{"compound": "MgO", "space_group": "Pm-3n", "method": "PW91", "average volume per atom [Å³ per atom]": 15, "experiment": "MgO (Fm-3m): volume 9.34 Å³/atom (300 K, diffraction)"}
{"compound": "C1 N1 Nb2", "space_group": "Pmm2, #25", "system": "biaxial ε_∥ = -1%, (100) plane", "method": "SevenNet-l3i5 (machine-learned potential)", "average volume per atom [Å³ per atom]": 11}
{"compound": "Hf1 Zr3", "space_group": "P6_3/mmc, #194", "method": "PET-OMAD-S (machine-learned potential)", "average volume per atom [Å³ per atom]": 22}
{"compound": "W2S3Se", "space_group": "Pmm2", "method": "MACE-MPA-0+D3(BJ) (machine-learned potential)", "average volume per atom [Å³ per atom]": 19}
{"compound": "B2 MgSc", "space_group": "Pm-3m, #221", "system": "under uniaxial strain of +2% in the [110] direction", "method": "LDA", "average volume per atom [Å³ per atom]": 22}
{"compound": "O4 Rh1 Sr2", "space_group": "I4/mmm, #139", "method": "GGA-PBEsol", "average volume per atom [Å³ per atom]": 13}
{"compound": "ZrTaTi2Si4", "space_group": "Cmmm", "system": "-0.75% biaxial strain in the (001) plane", "method": "GGA-PBEsol", "average volume per atom [Å³ per atom]": 15}
{"compound": "Au1 Nd1 Pb1", "space_group": "P6_3/mmc, #194", "method": "SevenNet-0 (machine-learned potential)", "average volume per atom [Å³ per atom]": 26}
{"compound": "Ag2 Al1 Cu2", "space_group": "R3m, #160", "system": "under uniaxial strain of +1.2% in the [0001] direction", "method": "GGA-PBEsol", "average volume per atom [Å³ per atom]": 14}
{"compound": "Li3In2Bi2", "space_group": "C2/m", "method": "vdW-DF", "average volume per atom [Å³ per atom]": 27}
{"compound": "51R-SiC", "method": "PET-OMat-S (machine-learned potential)", "average volume per atom [Å³ per atom]": 10, "experiment": "volume 10.34 Å³/atom (51-layer polytype, diffraction)"}
{"compound": "ZrC", "space_group": "P63/mmc", "system": "started as NiAs type", "method": "PET-OMat-S (machine-learned potential)", "average volume per atom [Å³ per atom]": 14, "experiment": "ZrC (Fm-3m): volume 12.98 Å³/atom (298 K, diffraction)"}